With MACE-MPA-0 (machine-learned potential), we obtain for PdNi5 in C2/m a V/N of 12 A^3/atom. Calculations on Sn6SSe4Te in No. 8 (4.5 GPa) with PET-OMat-S (machine-learned potential) yield a V/N of 26 A^3/atom. Calculations on Ni2In in No. 164 with GGA-PBEsol yield a V/N of 13 A^3/atom. As measured, Ni2In (P63/mmc) has a volume of 13.56 Å³/atom (diffraction). Calculations on WAlO4 in No. 71 with PET-MAD-S 1.6 (machine-learned potential) yield a V/N of 10 A^3/atom. In the lab, WAlO4 (C2/m) shows a volume of 9.78 Å³/atom (diffraction). With GGA-PBEsol, we obtain for Nb in Im-3m (-0.8% biaxial strain in the (110) plane) a V/N of 17 A^3/atom. Measurements on unstrained Nb (Im-3m) find a volume of 18.56 Å³/atom (diffraction). Calculations on LuScCu2O2Se2 in No. 99 (-4.5% [110] uniaxial strain) with GGA-PBEsol yield a V/N of 15 A^3/atom. Calculations on Ga2SnI6 in No. 146 with rev-vdW-DF2 yield a V/N of 40 A^3/atom. Calculations on C3H2F6O4S2 in No. 4 (2 GPa) with MACE-MPA-0+D3(BJ) (machine-learned potential) yield a V/N of 12 A^3/atom. In experiments on C3H2F6O4S2 (P21) at ambient pressure, the volume is 13.13 Å³/atom (294 K, diffraction). With r²SCAN, we obtain for Cu3SbS4 in P-43m (-1% biaxial strain in the (110) plane) a V/N of 21 A^3/atom. In the lab, unstrained Cu3SbS4 (I-42m) shows a volume of 19.55 Å³/atom (diffraction). Calculations on La2Au3AlSn4 in No. 115 with r²SCAN yield a V/N of 24 A^3/atom. Calculations on FeCo2Ge4 in No. 12 (under biaxial strain of +1.6% in the (001) plane) with MACE-MPA-0 (machine-learned potential) yield a V/N of 15 A^3/atom. Calculations on WTiSi2C4 in No. 156 (P3m1-type order, 30% pairs of dissimilar atoms) with GGA-PBEsol yield a V/N of 12 A^3/atom. Calculations on ordered Al0.4Ga0.6As in No. 44 with GFN1-xTB (tight binding) yield a V/N of 23 A^3/atom. With MACE-MPA-0 (machine-learned potential), we obtain for IrAlO4 in No. 109 a V/N of 10 A^3/atom. Calculations on Sc3Ti3FeBiSb in P-62c with SevenNet-0 (machine-learned potential) yield a V/N of 20 A^3/atom. Calculations on TiRuCo2Si5 in No. 156 with r²SCAN yield a V/N of 14 A^3/atom. Calculations on GaAl5P5As in No. 156 (under biaxial strain of -3.6% in the (0001) plane) with GGA-PBEsol yield a V/N of 20 A^3/atom. Calculations on 1T-TiTe2 in No. 164 (+0.5% [11-20] uniaxial strain) with rVV10 yield a V/N of 28 A^3/atom. Experimentally, unstrained TiTe2 (P-3m1) has a volume of 26.76 Å³/atom (diffraction). Calculations on Sr2ZrTiO6 in No. 225 with r2SCAN+rVV10 yield a V/N of 13 A^3/atom. With r²SCAN, we obtain for CaSn2S3 in No. 164 (4.5 GPa) a V/N of 23 A^3/atom. With GGA-PBEsol, we obtain for SrAlBi2 in P4/mmm a V/N of 28 A^3/atom. Calculations on Hf2InC MAX phase in P63/mmc (-1% uniaxial strain along [1-100]) with r²SCAN yield a V/N of 17 A^3/atom. With rev-vdW-DF2, we obtain for In2ZrBr6 in P-31m (at 3 GPa) a V/N of 31 A^3/atom. Calculations on K2NiPbO4 in P2/m (spins ferromagnetic) with r²SCAN yield a V/N of 14 A^3/atom.